Computed values

C52H62Si2 (P-1), at 3 GPa by r2SCAN+D3(BJ) => volume 7.8 Å³ per atom; vs measured: C52H62Si2 (P-1) at ambient pressure: volume = 9.34 Å³/atom (123 K, diffraction)
C2H8N6NiS2 (P21/c), at 1 GPa by r2SCAN+rVV10 => electron effective mass m* 2.70 m_0
ordered TiIn0.5Al0.5 (P4/mmm), -1.6% (100) biaxial strain by MACE-MPA-0 (machine-learned potential) => volume 17.2 Å³ per atom
Co2Pt2NiAl5 (Amm2), uniaxially strained by +2.4% along [010] by SCAN+rVV10 => magnetization M 0.18 Bohr magnetons per atom
Mn4Fe2GaGe (Pmmm) by GGA-PBEsol => crystallographic density Dx 8.472 g/cm3, mean distance to the closest neighbouring atom 2.500 Å, unit-cell edge length a 3.361 Å, cell length b 3.717 Å, c lattice constant 7.435 Å, average Ge-site bond length (12 nearest neighbors) 2.542 Å
Cs2HfO3 (Cmcm) by r2SCAN+D3(BJ) (remark: without LO-TO splitting) => maximum zone-center phonon frequency (no LO-TO splitting) 709 cm^-1
PdCu2Te6 (P-31m) by GGA-PBEsol => calculated E_gap 0.00 eV
ordered Mo0.5W0.5O3 (P4mm), -2% (001) biaxial strain by r²SCAN (remark: doubtful: two programs disagree under PBEsol) => c lattice constant 4.122 Å, shortest Mo nearest-neighbour distance 1.700 Å, (001) out-of-plane strain 2.722 %
SrMnIn3 (Pm-3m) by SevenNet-l3i5 (machine-learned potential) => incompressibility 25 GPa
ordered Ta0.75Nb0.25Ru (I4/mmm), uniaxially strained by +0.8% along [110] by rev-vdW-DF2 => calculated E_gap 0.00 eV
InGaB2As4 (Cm), at 2.5 GPa by r2SCANh => photon energy at which the absorption coefficient reaches 10 μm⁻¹ 2.769 eV, spectral reflectance at 589 nm 31.95 %, refractive index at 589 nm 3.592, extinction coefficient at 589 nm 0.170, refractive index at 193 nm 2.146, extinction coefficient at 193 nm 3.088
ordered Cd0.75Hg0.25Se (Pmm2) by HSE (remark: doubtful: it includes the strain energy of another functional's geometry) => enthalpy of formation -0.64 eV per atom
PdPtCu4Zn6 (I4/mmm) by PET-OMat-S (machine-learned potential) => lowest zone-centre optic mode frequency (negative when imaginary) 36.15 cm^-1
KHg4Bi3 (P4/mmm), -1.5% biaxial strain in the (001) plane by r²SCAN (remark: doubtful) => DOS near EF (about ±0.2 eV) 0.380 states/eV per atom
VCuCd2 (P4/mmm) by GGA-PBEsol (remark: not the ground state) => volume 16.4 Å³ per atom
Co3SiTe4 (I-42m) by TM => calculated E_gap 0.00 eV